CuAu-ordered InGaSb2 by PET-OMAD-S (machine-learned potential) → compression modulus 43 GPa
AlNiIrTi (space group P4mm) by PBEsol → compression modulus 205 GPa
A15 V3Pt (space group Pm-3n) by PBEsol → compression modulus 241 GPa
NbTa3C4 (space group Pm-3m) by PBE → compression modulus 320 GPa
L21 GaNi2Ta by PET-OMAD-S (machine-learned potential) → compression modulus 198 GPa
AlBAs2 (space group P-4m2), uniaxial [100] strain of +1% by PBEsol → compression modulus 94 GPa
Li3P (lithium phosphide) (space group Fm-3m) by PBEsol → compression modulus 46 GPa [observed: Li3P (hexagonal Na3As-type, P63/mmc): bulk modulus = 30 GPa (powder, 300 K, XRD pressure-volume data)]
Rb4I3Cl (space group Pm-3m) by PBEsol → compression modulus 12 GPa
Ga2Al2Ca (space group P-3m1) by PET-OMAD-S (machine-learned potential) → compression modulus 47 GPa
LiAlGe (space group F-43m) by PBEsol → compression modulus 60 GPa
Ta3VN4 (space group P-6m2) by PET-OMAD-S (machine-learned potential) → compression modulus 315 GPa
Ti3NbN4 (space group Cmmm) by r2SCAN → compression modulus 303 GPa
Al3InP4 (space group R3m) by PET-OMAD-S (machine-learned potential) → compression modulus 78 GPa
Na3LiBr4 (space group Pm-3m) by PET-OMAD-S (machine-learned potential) → compression modulus 22 GPa
GaSb (gallium antimonide), under an applied pressure of 1 GPa by PBEsol → compression modulus 57 GPa [observed: GaSb (F-43m) at ambient pressure: bulk modulus = 56.43 GPa]
Al2Zr4CN (space group P-3m1) by r2SCAN → compression modulus 139 GPa
rocksalt calcium telluride (space group Fm-3m), (001) in-plane biaxial strain of +2% by PBEsol → compression modulus 35 GPa [observed: CaTe (Fm-3m): bulk modulus = 41.8 GPa (high-pressure X-ray diffraction)]
Zr2HfCN2 (space group P3m1) by PBEsol → compression modulus 262 GPa
rock-salt HfC (space group Fm-3m) by PBEsol → compression modulus 255 GPa [observed: bulk modulus = 241 GPa (298 K)]
face-centered cubic lead by PBEsol → compression modulus 48 GPa [observed: bulk modulus = 43 GPa (300 K)]
chalcopyrite zinc tin arsenide (space group I-42d) by PBEsol → compression modulus 61 GPa
Pd2CaP2 (space group Fmmm) by PBEsol → compression modulus 128 GPa
Al5CuTaW (space group P4/mmm) by r2SCAN → compression modulus 156 GPa
Os (space group P63/mmc) by PBE → compression modulus 408 GPa [observed: bulk modulus = 411 GPa (hcp)]